Task: estimate the HSE06 result for triclinic Cs4TlZr7Ti4Nb7O42 (space group P1, triclinic).
Answer: computed band gap Eg 4.86 eV

Task: estimate the G₀W₀@r2SCAN result for β-gallium telluride.
Answer: electron energy at the onset of rapid impact ionization from G0W0 5.3 eV, computed G₀W₀ bandgap Eg entering the impact ionisation rates 1.16 eV, onset energy of fast impact ionization for holes (G0W0) 5.1 eV and hot-electron lifetime 15 eV above the conduction band edge (G0W0) 0.52 fs
As measured, GaTe (P63/mmc) has a smallest direct gap of 1.45 eV (film, optical transmission).

Q: What does r²SCAN give for CoBe2Al4 (space group Cmcm)?
A: The mean atomic volume is 12.8 Å³ per atom.

Task: estimate the r²SCAN result for trigonal calcium silver bismuth telluride CaAgBiTe3 (space group P3m1, trigonal).
Answer: magnetization M 0.00 Bohr magnetons per atom